In4SiC4 (space group P63mc) was studied in PBEsol, where its G<sub>H</sub> equals 60.62 GPa, its Hill Young's modulus E<sub>H</sub> equals 154.5 GPa, its C11 equals 215.0 GPa, its C12 equals 100.2 GPa, its C13 equals 56.01 GPa and its C33 equals 185.8 GPa.

rhombohedral Au1 Fe1 Ni2 (space group R-3m) was studied in EAM (force field), where its bulk elastic modulus equals 133 GPa.

Cs2TlRhCl6 (space group Fm-3m) was studied in revM06, where its calculated energy gap equals 4.52 eV.

Within PBEsol, monoclinic As1 K3 P2 (space group C2/c) (+1.6% uniaxial strain along [100], other dimensions held) is found to have an energy relative to the unstrained structure of 0.672 meV per atom and a uniaxial normal stress (compression negative) of 0.437 GPa.

rhombohedral Al1 Ga1 O2 Zr12 (space group R-3) (+0.5% biaxial strain in the (0001) plane) was studied in SevenNet-l3i5 (machine-learned potential), where its atomic volume equals 20.2 Å³ per atom.

rock-salt UAs was studied in HSE06 (remark: doubtful), where its atomic volume equals 26.7 Å³ per atom. When it is measured, the volume is 23.96 Å³/atom (diffraction).

Within r2SCAN, monoclinic Al1 Au1 (space group P2<sub>1</sub>/m) (+0.5% uniaxial strain along [001]) is found to have a calculated energy gap of 0.00 eV. Experimentally, unstrained Al1 Au1 (monoclinic B31, P21/m) has a band gap of 0 eV (metallic, no gap).

Within LDA, HfNbF6 (space group Fm-3m) (remark: doubtful: a missing or small moment may come from starting with too little spin, or none) is found to have a N(E) within ~0.2 eV of E<sub>F</sub> of 1.271 states/eV per atom.

Within r2SCAN, hexagonal Cu1 K2 (space group P6/mmm) is found to have a density ρ of 2.184 g/cm³, a nearest-neighbor distance averaged over all atoms of 3.468 Å, a lattice constant a of 5.747 Å, a unit-cell parameter c of 3.767 Å and an average nearest-neighbor distance at the 14-coordinate Cu site of 3.809 Å.

BaFeSbO6 (space group P312) was studied in r2SCAN, where its total magnetic moment per atom equals 0.33 μB per atom.

Ca3Bi3As2PS3 (space group Cm) was studied in HSE06, where its conduction-band effective mass equals 0.42 m0.

monoclinic Be1 Cd3 S2 Te2 (space group Pm) (+1.5% biaxial strain in the (001) plane) was studied in PBEsol, where its directional harmonic mean hole mass ⟨1/m<sub>h</sub>*⟩⁻¹ equals 0.221 m0, its energy relative to the unstrained structure equals 3.042 meV per atom and its mean in-plane normal stress in the tension-positive convention equals 1.359 GPa.

Within SevenNet-l3i5 (machine-learned potential), tetragonal Ba2 C4 Sc1 (space group I4/mmm) is found to have a G<sub>H</sub> of 17.37 GPa, a Hill Young's modulus E<sub>H</sub> of 46.33 GPa, a C11 of 147.7 GPa, a C12 of 51.81 GPa, a C13 of 11.20 GPa and a C33 of 49.57 GPa.

n-butane (C<sub>4</sub>H<sub>10</sub>) (at 4 GPa) was studied in HISS (remark: doubtful), where its directional harmonic mean hole mass ⟨1/m<sub>h</sub>*⟩⁻¹ equals 1.681 m0.

orthorhombic Ag2 As1 Cu1 Se4 (space group Aem2) was studied in HSE06, where its calculated energy gap equals 0.00 eV.

Within EAM (force field), orthorhombic Al4 Pt2 Ti1 W1 (space group Pmm2) (-1% biaxial strain in the (001) plane) (remark: doubtful: it relaxed to a cell whose proportions differ from the given one's by over 8%) is found to have an atomic volume of 16.2 Å³ per atom.